| formula | space group | case | method | result | observed |
|---|---|---|---|---|---|
| scheelite-type strontium chromate(VI) | - | (001) slab | band alignment in G0W0 (on r2SCAN's bands) | ionisation energy by G0W0 8.25 eV; electron affinity by G0W0 at the most stable face 3.55 eV | - |
| Be(OH)2 | Cmc21 | (110) surface | r2SCAN+rVV10 | surface energy 0.3 J/m2 | - |
| CsCl-type thorium monoarsenide | - | (210) slab | DFT-PBE | surface energy 1.0 J/m2 | - |
| YbAuBi | F-43m | - | r2SCAN+rVV10 | computed band gap 0.0 eV | - |
| Hg2BeF6 | C2/c | - | hybrid DFT (HSE06) | computed least direct gap 3.72 eV | - |
| rock-salt TiC | Fm-3m | - | DFT (r2SCAN) | volume 10 Å³/atom | volume = 10.13 Å³/atom (diffraction) |
| ZrPd8 | I4/mmm | - | DFT (r2SCAN) | volume 15 Å³/atom | - |
| Ce4H(NH2)3N4 | Pm | - | DFT-PBEsol | formation energy -0.9 eV/atom | - |